Calculated properties

Mg2Zn4SSe5 (space group No. 156)
functional: HSE06 hybrid DFT
calculated band-gap energy: 2.56 eV

WCoB (tungsten cobalt boride) (space group No. 62), (001) surface, film 9.8 angstroms in thickness
functional: DFT (PBE)
calculated band-gap energy: 0.00 eV

Au3CuIn2 intermetallic (space group No. 99), (110) surface, film 5.0 angstroms in thickness
functional: r2SCAN+D4
calculated band-gap energy: 0.00 eV

NiAl2 intermetallic (space group No. 71), (001) surface, film 16.0 angstroms in thickness
functional: DFT (PBE)
calculated band-gap energy: 0.00 eV

alpha-gallia, (0001) surface, film 9.0 angstroms in thickness
functional: HSE06@PBE
calculated band-gap energy: 4.62 eV
experiment: bulk Ga2O3 (α, corundum, R-3c): band gap 5.1 eV

AsSbI6 (space group No. 146), ultrathin sheet, number of layers: 1
functional: r2SCAN+rVV10
calculated band-gap energy: 2.27 eV

MgZn2Te3 (space group P3m1)
functional: HSE06 hybrid DFT
calculated band-gap energy: 2.10 eV

Sc5InN6 (scandium indium nitride) (space group No. 12)
functional: optB88-vdW
calculated band-gap energy: 0.79 eV

Mg4Sb2O (space group I4/mmm), (001) surface, 14.4 Å film
functional: HSEsol
calculated band-gap energy: 0.36 eV

3C-carborundum
functional: SCAN
calculated band-gap energy: 1.71 eV
experiment: band gap 2.2 eV (β (cubic, diamond-type))

rocksalt lutetium(III) nitride
functional: TPSS
remark: doubtful: the gap is so narrow that the bands may be crossed or inverted
calculated band-gap energy: 0.13 eV
experiment: band gap 1.6 eV (rock-salt)

Sb2Se2Te (space group R-3m), sheet, 1 layer
functional: PBE0@PBE
calculated band-gap energy: 1.87 eV

Ba2TiSnO6 (barium titanium tin oxide) (space group No. 225)
functional: HSEsol
calculated band-gap energy: 4.20 eV

Ti3Sn2Sb2 (titanium tin antimonide) (space group No. 12)
functional: DFT (PBEsol)
calculated band-gap energy: 0.00 eV

ScVNO (space group No. 160)
functional: DFT (PBEsol)
remark: doubtful
calculated band-gap energy: 0.00 eV

BaSeS3 (space group P21/m), (001) surface, 13.6 Å film
functional: PBE0@PBE
calculated band-gap energy: 2.72 eV

rock-salt RbCl (space group Fm-3m), (001) surface, 6.7 Å film
functional: HSE06@PBE
calculated band-gap energy: 5.96 eV
experiment: bulk RbCl (NaCl type, Fm-3m): band gap 8.2 eV

3R-molybdenum(IV) telluride, ultrathin sheet, number of layers: 1
functional: rSCAN
calculated band-gap energy: 1.16 eV
experiment: MoTe2 (phase not stated): optical gap 1.1 eV (monolayer, A-exciton energy)

caesium triiodide (space group No. 62), (001) surface, film 10.5 angstroms in thickness
functional: HSE06@PBE
calculated band-gap energy: 2.77 eV
experiment: bulk CsI3 (Pnma): band gap 1.79 eV (single crystal)

ScAlN2, (110) film, about 8 Å thick ({100} on the underlying cubic axes), with Lu for the outermost Sc
functional: DFT (PBEsol)
calculated band-gap energy: 0.60 eV

Ta2W2Mo (space group Fmm2)
functional: DFT (PBE)
calculated band-gap energy: 0.00 eV

CsCl-type LaMg
functional: r2SCAN meta-GGA
calculated band-gap energy: 0.00 eV
experiment: band gap 0 eV (a metal, no gap)

InAlN2 (indium aluminum nitride) (space group No. 156), (11-20) surface, film 8.2 angstroms in thickness
functional: PBE0@PBE
calculated band-gap energy: 2.84 eV
experiment: Al0.5In0.5N (alloy, wurtzite, P63mc): optical gap 2.56 eV (film, sputtered on sapphire, degenerate n-type 10^20-10^21 cm-3, Burstein-Moss shifted)

YIn3 intermetallic, thin (111)-oriented layer, ca. 10 Å thick
functional: DFT (PBEsol)
calculated band-gap energy: 0.00 eV